First-principles data

## Na6ZnGa2 (C2/m), lattice fixed to that of Na6ZnSn2
PBEsol results
average nearest-neighbor distance ⟨dNN⟩: 2.928 Å
average distance from the Ga site to its first coordination shell: 2.458 Å

## ZnMnTe2 (Cm), lattice fixed to that of CdMnTe2
PBEsol results
calculated bandgap energy: 0.87 eV
experiment: unstrained ZnMnTe2 (alloy, F-43m): optical gap 2.0 eV (UV-vis-NIR absorption edge)

## rhombohedral Cr2Se3 (R-3)
r2SCAN results
net spin moment: 1.20 μ_B/atom

## CuInO2 (P3m1), at 4 GPa
MACE-MPA-0 (machine-learned potential) results
cell volume per atom: 13.7 Å³/atom
experiment: CuInO2 (R-3m) at ambient pressure: volume 13.60 Å³/atom (diffraction)

## ordered AlP0.5As0.5 (R3m), under biaxial strain of -0.5% in the (0001) plane
rSCAN results
calculated direct band gap: 2.590 eV

## CaTiCo10 (P6/mmm), -1.5% biaxial strain in the (0001) plane
PBE results
remark: doubtful
(0001) out-of-plane strain: 0.998 %

## ordered RbBr0.5I0.5 (P4/mmm)
HSE06@PBE results
calculated bandgap energy: 4.14 eV

## rhombohedral double perovskite Ba2BiTaO6
PBE results
remark: doubtful: it includes the strain energy of another functional's geometry
ΔE (vs. Fm-3m phase): -14.17 meV atom⁻¹

## Co5Pd (R32)
EAM (force field) results
remark: without LO-TO splitting
top zone-centre optical mode: 298 cm-1

## TlPbI3 (Pm-3m), at 2 GPa
rVV10 results
calculated bandgap energy: 0.98 eV
experiment: TlPbI3 (Cmcm): optical gap 2.17 eV (at an unstated temperature, by optical absorption, on a single crystal)

## HfTaSi (Pnma)
AM05 results
E_f: -0.77 eV atom⁻¹

## KAg3Li4S4 (P-43m)
PBE results
remark: without LO-TO splitting
top zone-centre optical mode: 324 cm-1

## BeCd2S2Se (P3m1)
PET-OMat-S (machine-learned potential) results
elastic tensor component C44: 19.48 GPa
νH: 0.329
isotropic aggregate VP: 4.365 km/s
aggregate shear-wave velocity VS: 2.202 km/s
elastic-constant Debye temperature TD: 257.9 K

## Cr4MnFeB4 (P4/m)
SevenNet-l3i5 (machine-learned potential) results
cell volume per atom: 8.9 Å³/atom

## B2 NaCl (Pm-3m)
PBEsol results
remark: doubtful: it includes the strain energy of another functional's geometry
ΔE relative to the B1 phase: 132.1 meV atom⁻¹

## BaSnO2 (R3m)
SevenNet-0 (machine-learned potential) results
lowest optical phonon frequency at Γ (imaginary shown as negative): 72.84 cm-1